Simulation summary

At the r2SCAN meta-GGA level, B₄Al₂PSb₅ [P3m1] shows an energy of formation of 0.17 eV/atom.
At the PBEsol+D3(BJ) level, SnGa₂Al₂Sb₂Te [C2] shows an energy of formation of -0.05 eV/atom.
At the PET-OMat-S (machine-learned potential) level, Ag₃CuGe₂Se₂Te₄ [P1] shows an energy of formation of -0.12 eV/atom.
At the SevenNet-0 (machine-learned potential) level, Mo₂WS₅Se [P3m1] (remark: doubtful: it includes the strain energy of another functional's geometry) shows an energy of formation of -0.86 eV/atom.
According to r2SCAN meta-GGA, Li₃Fr₂IBr₄ [Cm] has an energy of formation of -1.86 eV/atom.
At the BEEF-vdW level, TiHf₃C₂N₂ [Pmm2] shows an energy of formation of -1.37 eV/atom.
At the MACE-MPA-0 (machine-learned potential) level, Cd₂NiRh [P4/mmm] (remark: doubtful: it relaxed to a cell whose proportions differ from the given one's by over 8%) shows an energy of formation of -0.02 eV/atom.
At the HSE06 hybrid DFT level, InHgZnY₃ [I4/mmm] shows an energy of formation of -0.54 eV/atom.
According to DFT-LDA, SiNbC₂ [I4₁/amd] (remark: doubtful: it includes the strain energy of another functional's geometry) has an energy of formation of 0.20 eV/atom.
At the HSE06 hybrid DFT level, AlHg₂LiSe₄ [I4̄] (remark: doubtful: it includes the strain energy of another functional's geometry) shows an energy of formation of -0.77 eV/atom.
At the HSE06 hybrid DFT level, CsGaTe2 [P-1] (remark: doubtful: it includes the strain energy of another functional's geometry) shows an energy of formation of -0.85 eV/atom.
At the SevenNet-l3i5 (machine-learned potential) level, La₂Gd₂ON₃ [Pm] shows an energy of formation of -1.87 eV/atom.
According to r2SCAN+SOC, VMoC [Cmmm] (remark: doubtful: it includes the strain energy of another functional's geometry) has an energy of formation of -0.30 eV/atom.
At the LDA+SOC level, SnHf₂N [R3m] (remark: doubtful: it includes the strain energy of another functional's geometry) shows an energy of formation of -1.29 eV/atom.
At the PET-OMat-S+D3(BJ) (machine-learned potential) level, AlAuS₂ [I4̄2d] shows an energy of formation of -0.66 eV/atom.
At the BEEF-vdW level, Al₄In₂N₅P [P3m1] shows an energy of formation of -0.62 eV/atom.
At the rSCAN level, ZnNiRuZr [Pmmm] shows an energy of formation of -0.43 eV/atom.
At the PET-OMat-S (machine-learned potential) level, Al₂ZnV [I4̄m2] shows an energy of formation of -0.18 eV/atom.
At the r2SCAN meta-GGA level, NbV₄Si₄ [I4/m] shows an energy of formation of -0.09 eV/atom.
At the mBEEF level, Y₄AsSb₃ [Cmmm] shows an energy of formation of -1.38 eV/atom.
At the DFT (PBEsol) level, Ta2NbN3 [P63/mmc] shows an energy of formation of -1.15 eV/atom.
At the DFT (PBEsol) level, CuLaAg [P4/nmm] shows an energy of formation of -0.11 eV/atom.
At the r2SCAN meta-GGA level, Al₉Ni₂Ti [P1̄] shows an energy of formation of -0.23 eV/atom.
At the DFT (PBEsol) level, Ti2N [R-3m] shows an energy of formation of -1.39 eV/atom. Experiment gives Ti2N (P42/mnm) a formation enthalpy of -397.4 kJ/mol (handbook value quoted as experimental).